{"compound": "HfGeTe₄", "space_group": "Cmc2₁", "method": "PBE+D3(BJ)", "E_f [eV atom⁻¹]": -0.47}
{"compound": "SnS", "space_group": "Pnma", "system": "(010) surface, 4.0 Å film", "lab value": "SnS (Pnma): electron affinity = 3.65 eV (single crystal, 300 K, XPS and IPES)", "method": "WC", "conduction band minimum below the vacuum level [eV]": 3.85}
{"compound": "Fe3Ni2", "space_group": "R-3m", "system": "(0001) surface, 8.1 Å film", "method": "DFT-r2SCAN", "net spin moment [μ_B/atom]": 2.12}
{"compound": "HfPtSe3Te", "space_group": "Pm", "system": "sheet, 1 layer", "method": "PBE+D3(BJ)", "calculated bandgap energy [eV]": 0.00}
{"compound": "Pt2Si3", "space_group": "P63/mmc", "method": "DFT-PBEsol", "E_f [eV atom⁻¹]": -0.59}
{"compound": "lautite (CuAsS)", "system": "(010) face, 5.6 Å slab", "method": "RPBE", "IP [eV]": 4.83}
{"compound": "GeSc2Te4", "system": "Pb substituting for Sc in a sheet, 1 in 8", "method": "DFT-PBE", "remark": "doubtful: it includes the strain energy of another functional's geometry", "substitutional energy [eV]": 2.70}
{"compound": "hcp Al", "space_group": "P63/mmc", "system": "Bi substituting for Al, 1 in 48", "method": "DFT-PBEsol", "substitutional energy [eV]": 1.30}
{"compound": "α-Co(101̄0)", "system": "8.6 Å slab", "lab value": "Co (β (HCP), P63/mmc): mean surface energy = 2.1 J/m²", "method": "DFT-PBEsol", "remark": "doubtful: it includes the strain energy of another functional's geometry", "specific surface energy [J m-2]": 3.37}
{"compound": "double perovskite MoMgSr₂O₆", "space_group": "I4/m", "lab value": "MoMgSr2O6 (P-1): volume = 12.27 Å³/atom (diffraction)", "method": "r2SCAN+rVV10", "V/N [Å³ per atom]": 12.2}
{"compound": "AlGaNAs", "space_group": "P3m1", "system": "neutral point defect Vac_Ga (4-fold site), 32-atom cell, chemical potentials of the pure elements", "method": "DFT-PBE", "formation enthalpy [eV]": 0.23}
{"compound": "ordered Ge₀.₅Si₀.₅O₂(001)", "space_group": "P2₁", "system": "21.1 Å slab", "method": "HSE06@PBE", "conduction band minimum below the vacuum level [eV]": 4.69}
{"compound": "ScGaAlN3", "space_group": "I4mm", "method": "DFT-PBE", "lattice parameter along the a axis [Å]": 3.079, "unit cell dimension c [Å]": 12.73, "density ρ [g cm⁻³]": 5.055, "average nearest-neighbor distance [Å]": 2.043, "average bond length from Ga to its 6 closest atoms [Å]": 2.162}
{"compound": "Li4GeSiS6", "space_group": "Cm", "system": "Zn substituting for Li (site 2 of 2), 1 in 12", "method": "LDA+U", "total magnetic moment per cell [μ_B]": 0.999, "largest local magnetic moment (spin contribution) [μ_B]": 0.219}
{"compound": "InBi", "space_group": "P63/mmc", "system": "(10-10) surface, 7.2 Å film", "method": "PBE+D3(BJ)", "N(E) within ~0.2 eV of EF [states/eV per atom]": 0.513}
{"compound": "Al₃In₂P₂As₃", "space_group": "R3m", "method": "DFT-PBE", "bulk modulus B0 [GPa]": 64}
{"compound": "Li4Mg3Hg", "space_group": "Im-3m", "method": "MACE-MPA-0 (machine-learned potential)", "bulk modulus B0 [GPa]": 24}
{"compound": "In₃Ru(001)", "space_group": "P4₂/mnm", "system": "7.2 Å slab", "method": "PET-OMAD-S (machine-learned potential)", "specific surface energy [J m-2]": 1.41}
{"compound": "WSSe", "space_group": "P-3m1", "system": "sheet, 1 layer", "lab value": "WSSe (P3m1): optical gap = 1.89 eV (film, 1 layer, 4 K, reflectance contrast and photoluminescence)", "method": "optB88-vdW", "calculated bandgap energy [eV]": 1.79}
{"compound": "HfWO4", "space_group": "Cmmm", "system": "(010) surface, 13.9 Å film", "method": "DFT-PBEsol", "N(E) within ~0.2 eV of EF [states/eV per atom]": 0.659}
{"compound": "L11 NiCu", "space_group": "R-3m", "system": "(10-10) surface, 5.0 Å film", "method": "DFT-PBEsol", "work function Φ [eV]": 4.85}
{"compound": "MoNbSe₄", "space_group": "P3̄m1", "system": "neutral point defect Vac_Se (site 1 of 4), supercell of 36 atoms", "method": "GFN1-xTB (tight binding)", "N(E) within ~0.4 eV of EF [states/eV per atom]": 0.577}
{"compound": "AlTi", "space_group": "P6̄m2", "lab value": "AlTi (P4/mmm): density = 3.91 g/cm³", "method": "DFT-PBEsol", "lattice parameter along the a axis [Å]": 2.846, "unit cell dimension c [Å]": 4.617, "density ρ [g cm⁻³]": 3.838, "average nearest-neighbor distance [Å]": 2.833, "shortest nearest-neighbor distance [Å]": 2.833}
{"compound": "Bi2SbAsSeTe5", "space_group": "Pm", "system": "sheet, 2 layers", "method": "PBE+D4", "remark": "doubtful", "IP [eV]": 4.92}
{"compound": "GaInS₃", "space_group": "R3c", "lab value": "GaInS3 (P61): band gap = 2.73 eV (imaging spectroscopic ellipsometry)", "method": "GW (G₀W₀@PBE)", "calculated bandgap energy [eV]": 1.06}
{"compound": "Hf₃Si₃N₈", "space_group": "R3", "method": "PET-OMAD-S (machine-learned potential)", "bulk modulus B0 [GPa]": 155}
{"compound": "Al₂GaLi₃O₆(100)", "space_group": "C2/m", "system": "13.0 Å slab", "method": "DFT (LDA)", "IP [eV]": 5.34}
{"compound": "MnS", "space_group": "R-3m", "system": "Fe substituting for Mn, 1 in 14", "method": "PBEsol+U", "total magnetic moment per cell [μ_B]": 1, "largest local magnetic moment (spin contribution) [μ_B]": 4.480}
{"compound": "Zn₂SrSb₂", "space_group": "P3̄m1", "system": "neutral point defect Vac_Sb, 30-atom cell, chemical potentials of the pure elements", "method": "WC", "remark": "doubtful: it includes the strain energy of another functional's geometry", "formation enthalpy [eV]": 2.24}
{"compound": "InAl4Sb5", "space_group": "Imm2", "system": "(100) surface, 8.9 Å film", "method": "DFT-PBE", "average nearest-neighbor distance [Å]": 2.702, "height difference between the highest and lowest nuclei in the film [Å]": 7.410, "shortest nearest-neighbor distance [Å]": 2.672}
{"compound": "alpha-PbO", "system": "2D sheet, 2 ML", "method": "vdW-DF-C09", "IP [eV]": 4.16}
{"compound": "Sc2Nb2BC", "space_group": "Cm", "method": "PET-OMAD-S (machine-learned potential)", "bulk modulus B0 [GPa]": 101}